Calculated properties

According to r2SCAN, Ba3SrV2O8 [Amm2] has a magnetic moment of 0.14 μB per atom.

According to HSE06, Co2FePd [P4/nmm, no. 129] has a magnetic moment of 1.80 μB per atom.

At the r2SCAN level, RbAgRuCl6 [P312, no. 149] (on the lattice of KAgRuCl6) shows a magnetic moment of 0.22 μB per atom.

According to PBEsol, CeAg3As2 [P-3m1, no. 164] (on the lattice of CeAg3Sb2) has a magnetic moment of 0.16 μB per atom.

According to PBEsol, TiFe2Ge [Fm-3m] (on the lattice of HfFe2Ge) has a magnetic moment of 0.00 μB per atom.

At the HSE06 level, MnIrO4 [P2/m, no. 10] (+2% biaxial strain in the (100) plane) (remark: doubtful) shows a magnetic moment of 0.33 μB per atom.

At the HSE06 level, Co2NiCu [P21/m] shows a magnetic moment of 1.22 μB per atom.

At the PBEsol level, FeAg7 [I4/mmm, no. 139] shows a magnetic moment of 0.00 μB per atom.

According to PBEsol+SOC, MnCo4Al2Cd [Pmmm, no. 47] has a magnetic moment of 0.55 μB per atom.

According to PBEsol, RhCo [R-3m, no. 166] has a magnetic moment of 1.05 μB per atom.

According to TASK, Co6PtGe4 [P3m1, no. 156] (-3% biaxial strain in the (0001) plane) has a magnetic moment of 0.58 μB per atom.

According to BLYP, InNi4 [Immm, no. 71] (spins ferromagnetic) has a magnetic moment of 0.24 μB per atom.

At the HSE12s level, quaternary Heusler CrFeCoGe [F-43m, no. 216] (+0.8% biaxial strain in the (001) plane) shows a magnetic moment of 1.46 μB per atom. Experimentally, unstrained CrFeCoGe (F-43m) has a saturation moment per atom of 0.7625 μB (polycrystal, 1.8 K, VSM).

At the PBEsol level, Mg2Mn2S3Te [Cm, no. 8] (spins up-up-down) shows a magnetic moment of 0.42 μB per atom.

At the PBEsol level, MnRhCl6 [C2] (spins parallel) shows a magnetic moment of 0.50 μB per atom.

According to HSE06, PdMn [P4/mmm, no. 123] (remark: doubtful: it relaxed to a cell whose proportions differ from the given one's by over 8%) has a magnetic moment of 0.00 μB per atom.